Computed values

Task: estimate the rev-vdW-DF2 result for MoW2ZrS6Te2 in Imm2.
Answer: density of states within about 0.4 eV of the Fermi energy 0.442 states/eV per atom

Task: estimate the GGA-PBEsol result for CaMnSb2 in P4/nmm (remark: not the ground state).
Answer: enthalpy of formation -0.40 eV/atom

Q: What does LDA give for Ti2RhS4 in C2/m?
A: The density of states within about 0.2 eV of the Fermi energy is 0.531 states/eV per atom.

Task: estimate the GGA-PBEsol result for Cs4BeP2 in R-3m.
Answer: volume per atom 38.7 Å3/atom

Q: What does r2SCAN+D3(BJ) give for Sr2RhGa in R3m?
A: The volume per atom is 32.2 Å3/atom.

Task: estimate the r²SCAN result for Zn3HgSSe3 in Pm (remark: doubtful: it includes the strain energy of another functional's geometry).
Answer: enthalpy of formation -0.70 eV/atom

Task: estimate the GGA-PBEsol result for β-SbO2 in C2/c.
Answer: volume per atom 12.8 Å3/atom
Measurements on SbO2 (C2/c) find a volume of 12.66 Å³/atom (diffraction).

Q: What does LDA give for a (0001) film of Ca2Mg4Zn (~15 Å thick, indexed on the ordered crystal's axes)?
A: The vacuum work function is 3.86 eV.

Task: estimate the GGA-PBEsol result for the (100) surface of In4GaNAs4 in I-4 (4.5 Å film).
Answer: ionisation energy 4.69 eV

Q: What does rVV10 give for O substituting for N in VNCl4 in P-1 (1 in 6) (remark: doubtful: differences from other cells or methods may come from unequal k-meshes, smearings or other settings)?
A: The maximum spin magnetic moment on a single atom is 0.750 μB.

Task: estimate the r²SCAN result for RbMnCl2Br in I4/mcm.
Answer: maximum spin magnetic moment on a single atom 4.441 μB

Task: estimate the sX-LDA result for the (100) face of In3Ga2P5 in I-4m2 (film 4.0 angstroms in thickness).
Answer: electron affinity 3.91 eV